DFT results

compound	space group	method	calculated band gap [eV]	measured
tetragonal WRu3	I4/mmm	DFT-HSE06	0.00	-
β-NaFeO2-type magnesium tin nitride	-	DFT-PBEsol	1.12	MgSnN2 (alloy, Fm-3m): band gap = 2.3 eV